- CdI2-type HfS2, -2% [0001] uniaxial strain: HSE06+D3 a-axis length 3.618 Å, c-axis lattice parameter 5.902 Å, calculated density 6.021 g/cm³, average nearest-neighbor distance ⟨dNN⟩ 2.531 Å, min. S–1NN distance 2.531 Å, maximum first-shell bond length around sulfur 2.531 Å [measured: unstrained HfS2 (P-3m1): density = 6.03 g/cm³; unstrained HfS2 (octahedral coordination, P-3m1): a = 3.635, c = 5.837 Å]
- rhombohedral Ba6Ni5O15 (R32, rhombohedral): DFT (r2SCAN) a-axis length 9.931 Å, c-axis lattice parameter 12.72 Å, calculated density 6.222 g/cm³, average nearest-neighbor distance ⟨dNN⟩ 2.033 Å [measured: a = 9.889, c = 12.867 Å (single crystal, single-crystal X-ray diffraction)]
- α-CF4 (C2/c, monoclinic), at a pressure of 1 GPa: HSE06+D3 (remark: doubtful: the pseudopotential, basis or grid may have caused an error) a-axis length 8.275 Å, length of lattice vector b 4.136 Å, c-axis lattice parameter 8.040 Å, calculated density 2.430 g/cm³, relative change in volume ΔV/V0 -8.987 % [measured: CF4 (C2/c): a = 8.435, b = 4.32, c = 8.48 Å (diffraction, on the paper's own axes)]
- tetragonal MgHfZn (P4/nmm, tetragonal): DFT (r2SCAN) a-axis length 3.277 Å, c-axis lattice parameter 10.70 Å, calculated density 7.750 g/cm³, average nearest-neighbor distance ⟨dNN⟩ 2.827 Å
- In3AlGaP2As3 (Pm), -1.6% uniaxial strain along [001]: hybrid DFT (HSE06) a-axis length 7.173 Å, length of lattice vector b 4.155 Å, c-axis lattice parameter 16.84 Å, calculated density 4.860 g/cm³, average nearest-neighbor distance ⟨dNN⟩ 2.487 Å, min. Al–1NN distance 2.426 Å
- PbO2 (Fm-3m), at 1.5 GPa: DFT (r2SCAN) a-axis length 5.314 Å, calculated density 10.59 g/cm³, average nearest-neighbor distance ⟨dNN⟩ 2.301 Å, min. O–1NN distance 2.301 Å, maximum first-shell bond length around oxygen 2.301 Å, relative change in volume ΔV/V0 -0.899 % [measured: PbO2 (fluorite, Fm-3m) at ambient pressure: a = 5.349 Å; PbO2 (plattnerite, P42/mnm) at ambient pressure: density = 9.375 g/cm³ (given as specific gravity)]
- Tl4SnSe8 (R3m), -0.75% uniaxial strain along [0001]: DFT (r2SCAN) a-axis length 8.174 Å, c-axis lattice parameter 19.75 Å, calculated density 6.835 g/cm³, average nearest-neighbor distance ⟨dNN⟩ 2.706 Å, min. Se–1NN distance 2.665 Å, maximum first-shell bond length around selenium 2.945 Å
- Ti4N3SO (Cm), +1.6% biaxial strain in the (001) plane: DFT (r2SCAN) a-axis length 10.23 Å, length of lattice vector b 3.048 Å, c-axis lattice parameter 7.876 Å, calculated density 4.288 g/cm³, average nearest-neighbor distance ⟨dNN⟩ 2.064 Å, min. N–1NN distance 1.988 Å
- orthorhombic Ta4Ga3Al (Pmm2, orthorhombic): DFT (r2SCAN) a-axis length 3.470 Å, length of lattice vector b 3.766 Å, c-axis lattice parameter 9.940 Å, calculated density 12.27 g/cm³, average nearest-neighbor distance ⟨dNN⟩ 2.525 Å, min. Ga–1NN distance 2.420 Å
- monoclinic W2MoS4Te2 (Cm, monoclinic), +2% [010] uniaxial strain: r²SCAN+D3(BJ) a-axis length 16.93 Å, length of lattice vector b 3.354 Å, c-axis lattice parameter 6.797 Å, calculated density 7.582 g/cm³, average nearest-neighbor distance ⟨dNN⟩ 2.469 Å, min. Te–1NN distance 2.693 Å
- tetragonal O (I4/mmm, tetragonal), at a pressure of 2 GPa: r²SCAN+D3(BJ) a-axis length 2.327 Å, calculated density 2.711 g/cm³ [measured: O (solid) at ambient pressure: density = 1.568 g/cm³ (0 K)]
- trigonal AlGaN2 (P3m1, trigonal), +2.4% [11-20] uniaxial strain: hybrid DFT (HSE06) a-axis length 3.131 Å, c-axis lattice parameter 15.30 Å, calculated density 4.707 g/cm³, average nearest-neighbor distance ⟨dNN⟩ 1.908 Å, min. Ga–1NN distance 1.929 Å, maximum first-shell bond length around gallium 1.958 Å
- orthorhombic CN (Pnnm, orthorhombic): DFT (r2SCAN) a-axis length 3.937 Å, length of lattice vector b 5.296 Å, c-axis lattice parameter 2.366 Å, calculated density 3.502 g/cm³, average nearest-neighbor distance ⟨dNN⟩ 1.428 Å, minimum C–neighbor distance d_min 1.428 Å [measured: a = 3.935 Å (single crystal, synchrotron single-crystal XRD, on the paper's own axes)]
- monoclinic Ag5Au2 (C2/m, monoclinic), (100) plane strained biaxially by +2%: DFT (r2SCAN) a-axis length 4.931 Å, length of lattice vector b 2.972 Å, c-axis lattice parameter 16.97 Å, calculated density 12.56 g/cm³, average nearest-neighbor distance ⟨dNN⟩ 2.879 Å, min. Au–1NN distance 2.879 Å
- trigonal SrSbAsO6 (P312, trigonal): DFT (r2SCAN) a-axis length 5.091 Å, c-axis lattice parameter 5.426 Å, calculated density 5.184 g/cm³, average nearest-neighbor distance ⟨dNN⟩ 1.942 Å, min. Sb–1NN distance 1.988 Å, maximum first-shell bond length around antimony 1.988 Å
- Zr2SnS6 (P-3m1), -3.6% biaxial strain in the (0001) plane: HSE06+D3 a-axis length 3.525 Å, c-axis lattice parameter 18.36 Å, calculated density 4.147 g/cm³, average nearest-neighbor distance ⟨dNN⟩ 2.527 Å, min. S–1NN distance 2.525 Å, maximum first-shell bond length around sulfur 2.528 Å